Calculated properties

We ran HSE on AuAg4In intermetallic (P3m1, no. 156) and found that its theoretical E_gap is 0.0 eV.
We ran MN12-SX on chalcopyrite silver aluminum ditelluride (under an applied pressure of 2 GPa) and found that its theoretical E_gap is 2.3 eV. When AgAlTe2 (chalcopyrite, I-42d) at ambient pressure is measured, the band gap is 2.27 eV (direct).
When Cs3RbS2 (cesium rubidium sulfide) (P-4m2, no. 115) (under an applied pressure of 1.5 GPa) is calculated with HSE, the theoretical E_gap is 2.9 eV.
When CaTiF6 (C2/m) is calculated with DSH, the theoretical E_gap is 11.7 eV.
When VCu3Zn2 intermetallic (P4/mmm, no. 123) is calculated with HISS, the theoretical E_gap is 0.0 eV.
We ran LDA on B19 titanium nickelide (Pmma, no. 51) and found that its theoretical E_gap is 0.0 eV. When TiNi (austenite, Pm-3m) is measured, the band gap is 0 eV (metallic, no gap).
When K2BaTa2O7 (potassium barium tantalum oxide) (I4/mmm, no. 139) (under an applied pressure of 16 GPa) is calculated with TPSSh, the theoretical E_gap is 3.1 eV.
When TaIn2 intermetallic (P4/mmm, no. 123) is calculated with HSE03, the theoretical E_gap is 0.0 eV.
We ran TASK on Ca5TeSe4 (Immm, no. 71) (under an applied pressure of 1 GPa) and found that its theoretical E_gap is 3.0 eV.
When trigonal AgC2N3 (P3121) (+4.5% shear strain between [0001] and [11-20]) is calculated with GGA-PBEsol (remark: doubtful: the cell isn't fully relaxed), the theoretical E_gap is 2.9 eV.
We ran vdW-DF3-opt1 on Y2FeZnC (P4/mmm) and found that its theoretical E_gap is 0.0 eV.
When BeZnSn2N4 (I-4) is calculated with HSE, the theoretical E_gap is 1.7 eV.
When MgCdSe2 (magnesium cadmium selenide) (P-4m2, no. 115) is calculated with HSE, the theoretical E_gap is 2.5 eV.
When Ag4Pd4Ge (silver palladium germanide) (I4/mmm, no. 139) (lattice parameters set to Cu4Ag4Ge values) is calculated with GGA-PBEsol, the theoretical E_gap is 0.0 eV.
We ran WC on CdHgSTe (Pmm2, no. 25) ((001) plane strained biaxially by -0.8%) and found that its theoretical E_gap is 0.0 eV.
We ran LDA+U on wurtzite-stannite ZnAg2SiS4 and found that its theoretical E_gap is 1.2 eV. When ZnAg2SiS4 (Pc) is measured, the optical gap is 3.28 eV.
We ran DD-r2SCANH on BeZnSe2 (beryllium zinc selenide) (I-42d, no. 122) and found that its theoretical E_gap is 4.0 eV.
We ran rSCAN on WCu2 intermetallic (P6/mmm, no. 191) and found that its theoretical E_gap is 0.0 eV.
When YZnAsO (R-3m, no. 166) is calculated with HISS, the theoretical E_gap is 1.7 eV. Measurements on YZnAsO (P4/nmm) find a band gap of 1.9 eV (optical).
When Fr2CsK3I6 (francium cesium potassium iodide) (C2/m, no. 12) is calculated with rev-vdW-DF2, the theoretical E_gap is 3.5 eV.
When MgTi2O4 (Fd-3m) is calculated with GGA-PBEsol, the theoretical E_gap is 0.0 eV.
When SrFeRhP2 (strontium iron rhodium phosphide) (I-4m2, no. 119) is calculated with optB88-vdW, the theoretical E_gap is 0.0 eV.
When WMoRu2 (Pmmm) is calculated with WC, the theoretical E_gap is 0.0 eV.
When NiPdZn2As2 (P-4m2) is calculated with HSEsol, the theoretical E_gap is 0.0 eV.